At the HSEsol level, MnCdTe₂ (space group P3̄m1) shows a magnetic moment per atom of 1.2 Bohr magnetons per atom.
According to PBEsol, the (11-20) surface of HgCd2S2Se (space group P3m1) (8.4 Å film) has a theoretical smallest direct gap of 1.198 eV.
At the rev-vdW-DF2 level, a 2D form of NiCoBr₄ (space group C2/m) (1 monolayer) shows a maximum local spin moment of 2.366 μB.
According to PBE, La₂Be₃As₂P₂ (space group Amm2) has a formation enthalpy of -0.6 eV/atom.
According to PBE, Ru replacing Fe (site 1 of 2) in FeNi (space group Cmmm) (1 in every 18 substituted) has a N(E) within ~0.4 eV of EF of 0.928 states/eV per atom, a spin polarization near the Fermi level of -43.63 % and a maximum local spin moment of 2.713 μB.
According to PBEsol, ordered ZrMo₁.₅W₀.₅N₃ (space group Cm) has a formation enthalpy of -0.9 eV/atom.
According to HSE06, the (11-20) surface of Ge5Si (space group P3m1) (4.0 Å film, hydrogen-capped) has an EA of 2.8 eV.
At the PBEsol level, the (110) face of tetragonal GeO₂ (12.5 Å thick layer) shows a specific surface energy of 1.0 J m-2.
At the r2SCAN level, RbKS3 (space group Cmc21) shows a theoretical smallest direct gap of 1.746 eV.
According to revTPSS, Sn replacing Al (site 4 of 4) in Al₄TaTi (space group Amm2) (1 in every 24 substituted) has a N(E) within ~0.4 eV of EF of 0.451 states/eV per atom.
According to LDA, a neutral Te vacancy defect (next to 3 Bi) in Bi₂MnTe₄ (space group R3̄m) (28 atoms/cell) has a total spin magnetic moment of the cell of 20 μB and a maximum local spin moment of 4.095 μB.
According to LDA, Heusler SnCo₂Ti (space group Fm3̄m) has a magnetic moment per atom of 0.4 Bohr magnetons per atom. As measured, it has a saturation moment per atom of 0.5275 μB.
According to PBE, a neutral Ga-on-In antisite (site 3 of 4) in In4GaAs5 (space group Cm) (30-atom cell, from the pure elements) (remark: doubtful) has a defect formation energy of -0.2 eV.
According to PBEsol, a neutral Sn interstitial in SnGe5N8 (space group Pm) (28-atom cell, from the pure elements) has a defect formation energy of 2.7 eV.
At the PBEsol level, the (110) surface of Hf2Au (space group I4/mmm) (6.8 Å film) shows a work function Φ of 3.9 eV.
According to LDA, CuSrBaO₃ (space group Imm2) has a N(E) within ~0.2 eV of EF of 0.113 states/eV per atom.
According to HSE06@PBE, Si replacing Ge in ordered MgSn₀.₅Ge₀.₅O₃ (space group R3) (1 in every 4 substituted) has a theoretical largest eigenvalue gap in the neighborhood of the Fermi level of 4.984 eV and a theoretical E_LUMO − E_HOMO of 4.984 eV.
According to MACE-MPA-0 (machine-learned potential), In3NP2 (space group Pm) has a mean atomic volume of 22 Å^3/atom.
At the PBEsol level, ordered Ge₀.₇₅Si₀.₂₅ (space group P6̄m2) shows a theoretical E_LUMO − E_HOMO of 0.192 eV.
At the PBE level, half-Heusler BiCoZr shows a cell length a of 6.224 Å. In the lab, it shows a = 6.174 Å (polycrystal, X-ray diffraction).
According to r2SCAN, Nb₂TiN₃ (space group Cmcm) has a cell length a of 2.963 Å, a b-axis lattice constant of 15.36 Å, a unit cell dimension c of 5.422 Å, a theoretical density of 7.419 g/cc, a mean nearest-neighbour distance of 2.172 Å and a shortest interatomic contact of 2.153 Å.
At the SevenNet-0 (machine-learned potential) level, NiPtSi₂ (space group Pmc2₁) shows a mean atomic volume of 14 Å^3/atom.
At the PBE level, Li₂Si₂O₅ (space group P2) shows a cell length a of 5.878 Å, a b-axis lattice constant of 4.843 Å and a unit cell dimension c of 7.949 Å.
At the PBEsol level, Cu replacing Pd in Pd₂Si (space group Fm3̄m) (1 in every 16 substituted) (remark: doubtful: the average over energy may be far from the value at the Fermi level itself, and can even change the other way) shows a N(E) within ~0.4 eV of EF of 0.459 states/eV per atom.